[MACE-MPA-0 (machine-learned potential)] PtSc3Si2Zn3 (P-62m, No. 189): volume per atom = 17.0 Å3/atom
[MACE-MPA-0 (machine-learned potential)] GeHfTi (I4/mmm, No. 139): volume per atom = 17.7 Å3/atom
[HISS] ordered Ta0.75Nb0.25S2 (Immm, No. 71): volume per atom = 19.9 Å3/atom
[r²SCAN] CCr4P3 (C2, No. 5): volume per atom = 11.0 Å3/atom
[r2SCAN+D3(BJ)] Nb3Te8V (R-3m, No. 166) (remark: not the ground state): volume per atom = 27.4 Å3/atom
[GGA-PBEsol] Ge2MoO6 (C2/c, No. 15): volume per atom = 13.4 Å3/atom
[GGA-PBEsol] Nb8Cu3NiAl12 (R-3m): volume per atom = 14.8 Å3/atom
[r²SCAN] ordered LuSe0.25S0.75 (Pm-3m, No. 221): volume per atom = 20.0 Å3/atom
[r²SCAN] Ca3Cu7Zn2 (R-3m): volume per atom = 16.3 Å3/atom
[GGA-PBEsol] CPb3 (Pmmn): volume per atom = 27.9 Å3/atom
[GGA-PBEsol] wolframite-type InVO4 (P2/c): volume per atom = 11.0 Å3/atom; vs expt.: InVO4 (Cmcm): volume 13.53 Å³/atom (diffraction)
[HSE12] AgZn (Fd-3m, No. 227): volume per atom = 16.3 Å3/atom; vs expt.: AgZn (Pm-3m): volume 15.72 Å³/atom (diffraction)
[HSE] CrV3 (P4/mmm, No. 123): volume per atom = 12.5 Å3/atom
[r²SCAN] FePt2 (I4/mmm): volume per atom = 14.4 Å3/atom
[r2SCAN-L] AgIrTi4 (P4/mmm, No. 123): volume per atom = 16.4 Å3/atom
[SevenNet-l3i5+D3(BJ) (machine-learned potential)] SrCa3Cu2Sb2 (P-4m2): volume per atom = 25.6 Å3/atom
[GGA-PBEsol] proustite Ag3AsS3: volume per atom = 20.5 Å3/atom; vs expt.: volume 20.85 Å³/atom (63 K, diffraction)
[r²SCAN] HfZrN2 (P-6m2): volume per atom = 11.8 Å3/atom
[r²SCAN] GeO8Ti2Zr (Cmm2, No. 35): volume per atom = 10.7 Å3/atom
[r²SCAN] MoSi4V (Cmme, No. 67): volume per atom = 13.0 Å3/atom
[PET-OMat-S (machine-learned potential)] Co4Ni3Pt2Cu (Cm): volume per atom = 12.1 Å3/atom
[r²SCAN] Co2IrMn3Si6 (C2/m, No. 12): volume per atom = 10.9 Å3/atom
[GGA-PBEsol] Cd2SeTe (I-42d): volume per atom = 31.1 Å3/atom
[GGA-PBEsol] Bi4Cd4Sc3Zr (I-42m, No. 121): volume per atom = 24.9 Å3/atom